Computed values

triclinic C₁₀H₁₂As₂O₄ in P-1, #2
functional: r2SCAN+D3(BJ)
electron effective mass: 1.72 mₑ

2H-NbS2 in P63/mmc, +2.25% biaxial strain in the (0001) plane, other dimensions held
functional: r2SCAN+D3(BJ)
density of states within about 0.2 eV of the Fermi energy: 0.980 states/eV per atom
total energy per atom referenced to zero strain: 14.28 meV atom⁻¹
average in-plane normal stress (+ tensile, − compressive): 5.309 GPa

Zr3MoCo2Cu2 in P4mm
functional: LDA
density of states within about 0.2 eV of the Fermi energy: 0.678 states/eV per atom

tetragonal NpCuPO in P4/nmm, #129, [001] axis strained uniaxially by +0.8%
functional: PBEsol
V/N: 13.9 Å3/atom
experimental value: unstrained NpCuPO (P4/nmm): volume 14.57 Å³/atom (100 K, diffraction)

triclinic C₁₀H₈ClNO₂S in P-1, #2
functional: HSE06+D3
remark: doubtful
harmonic mean of the directional hole effective masses: 6.043 mₑ

orthorhombic Mg₃ZnSTeSe₂ in Amm2, #38
functional: vdW-DF2
remark: without LO-TO splitting
highest optical phonon frequency at Γ: 307 1/cm

orthorhombic Li₂AgP in Cmcm, #63
functional: r²SCAN
remark: doubtful: the gap is so narrow that the bands may be inverted
harmonic mean of the directional hole effective masses: 0.226 mₑ

BeMn3Te4 in P-4m2
functional: PBEsol
maximum local spin moment: 4.089 μ_B